DFT results

According to PBEsol, TaIrO4 (C2/m, monoclinic) has a formation energy of -1.8 eV per atom. According to SevenNet-0+D3(BJ) (machine-learned potential), a 2D slab of ZrOTe (P4/nmm, tetragonal) (1 layer) has a formation energy of -2.1 eV per atom. According to r2SCAN, Zr5Ti3O4 (Cm) has a formation energy of -1.9 eV per atom. At the PBEsol level, scandium polonide (ScPo) (P63/mmc, hexagonal) shows a formation energy of -0.7 eV per atom. At the r2SCAN+SOC level, MoPt2-type WPt2 shows a formation energy of -0.3 eV per atom. According to r2SCAN+D3(BJ)-ATM, Y4N3 (R-3m, rhombohedral) (remark: doubtful: it includes the strain energy of another functional's geometry) has a formation energy of -1.7 eV per atom. According to PBEsol, In5GaP4Sb2 (Cm, monoclinic) has a formation energy of -0.1 eV per atom. At the LDA level, CuAu-type copper indium disulfide (remark: doubtful: it includes the strain energy of another functional's geometry) shows a formation energy of -0.6 eV per atom. In experiments on CuInS2 (I-42d), the formation enthalpy is -221.7 kJ/mol. At the r2SCAN level, Cu2ZnIn2Se5 (Cm, monoclinic) shows a formation energy of -0.6 eV per atom. At the PBEsol level, Cs5CuSb2 (R-3m, rhombohedral) shows a formation energy of -0.4 eV per atom. According to optB86b-vdW, SrSiO3 (Pna21) (remark: doubtful: it includes the strain energy of another functional's geometry) has a formation energy of -3.1 eV per atom. As measured, SrSiO3 (C2/c) has a formation enthalpy of -371.2 kcal/mol (single crystal, 298 K). According to mBEEF, ZrNb3Fe4P4 (Pm, monoclinic) has a formation energy of -0.8 eV per atom. According to r2SCAN, Ni3AlZn2Ga (C2/m) has a formation energy of -0.3 eV per atom. At the SCAN+rVV10 level, Cu2GeSeTe2 (Imm2) (remark: doubtful: it includes the strain energy of another functional's geometry) shows a formation energy of -0.1 eV per atom. At the LAK level, Ag2GeS2Te (Cmc21, orthorhombic) (remark: doubtful: it includes the strain energy of another functional's geometry) shows a formation energy of -0.3 eV per atom. According to r2SCAN+D4+SOC, BaGa (I4/mmm, tetragonal) (remark: doubtful: it includes the strain energy of another functional's geometry) has a formation energy of -0.4 eV per atom. At the PET-MAD-S 1.6 (machine-learned potential) level, MgSiPAs (I212121, orthorhombic) shows a formation energy of -0.5 eV per atom. According to PBEsol, Sc8In2AlGa (Imm2, orthorhombic) has a formation energy of -0.4 eV per atom. At the LDA level, Pt3In (P63/mmc) (remark: doubtful: it includes the strain energy of another functional's geometry) shows a formation energy of -0.3 eV per atom. According to LAK, Sc3Ga (Pm-3m, cubic) has a formation energy of -0.3 eV per atom. According to SevenNet-0 (machine-learned potential), Y3In2N5 (Immm, orthorhombic) has a formation energy of -1.0 eV per atom. At the HSE06 level, ZnGa2Se3Te (C2, monoclinic) shows a formation energy of -0.7 eV per atom. According to PET-OMat-S (machine-learned potential), CoCu3Sn6 (P21/c, monoclinic) has a formation energy of 0.0 eV per atom. At the rMS-RPBEl level, Cs10AgAuO4Te2 (I4/mmm, tetragonal) (remark: doubtful: it includes the strain energy of another functional's geometry) shows a formation energy of -0.9 eV per atom.